With PBE0, we obtain for Y<sub>2</sub>NAs (P3m1, #156) a computed smallest direct gap of 2.711 eV. With PBE, we obtain for Sr2CaTi3O9 (Cmmm) (-2% uniaxial strain along [010]) a computed smallest direct gap of 2.182 eV. Calculations on BaSrZrSnO<sub>6</sub> (F-43m, #216) (biaxially strained by +2.4% in the (001) plane) with LDA yield a computed smallest direct gap of 3.872 eV. With LDA, we obtain for Sr2TiSnO6 (Fm-3m) a computed smallest direct gap of 3.164 eV. Calculations on Sn<sub>2</sub>HfGeSi<sub>2</sub>N<sub>8</sub> (Pm, #6) (biaxially strained by +0.8% in the (001) plane) with r²SCAN yield a computed smallest direct gap of 2.109 eV. With AM05, we obtain for LiCaP (P-62m) (-1% biaxial strain in the (0001) plane) a computed smallest direct gap of 1.268 eV. Calculations on ScInO<sub>3</sub> (R32, #155) (biaxially strained by +1% in the (0001) plane) with r²SCAN yield a computed smallest direct gap of 3.571 eV. With PBEsol, we obtain for orthorhombic ZnSiN2 (Pna21) (+0.75% uniaxial strain along [100]) a computed smallest direct gap of 3.620 eV. Calculations on MgCdSeTe (P3m1, #156) with GLLB-SC yield a computed smallest direct gap of 1.811 eV. Calculations on Li<sub>2</sub>TaNbO<sub>6</sub> (R-3, #148) (biaxially strained by -1.5% in the (0001) plane) with HSE06@PBE yield a computed smallest direct gap of 4.918 eV. With PBEsol, we obtain for BaGaBO<sub>3</sub>F<sub>2</sub> (P-62c, #190) (constrained to the BaAlBO<sub>3</sub>F<sub>2</sub> lattice) a computed smallest direct gap of 5.505 eV. With HSE06, we obtain for HgZn<sub>3</sub>O<sub>4</sub> (P3m1, #156) a computed smallest direct gap of 0.762 eV. Calculations on Pb<sub>2</sub>ZrSnO<sub>6</sub> (I4/m, #87) with HSE06@PBE yield a computed smallest direct gap of 3.492 eV. Calculations on ScBN2 (P3m1) with GW (G0W0 from PBEsol) yield a computed smallest direct gap of 3.229 eV. With HSE06, we obtain for a freestanding sheet of antimony(III) telluride (Sb<sub>2</sub>Te<sub>3</sub>) (in-plane ε<sub>xx</sub> = ε<sub>yy</sub> = -1.5%) a computed smallest direct gap of 1.264 eV. With r²SCAN, we obtain for tausonite (STO) (biaxially strained by +1.5% in the (001) plane) a computed smallest direct gap of 2.658 eV. As measured, unstrained SrTiO3 (perovskite, Pm-3m) has a smallest direct gap of 3.75 eV (ellipsometry).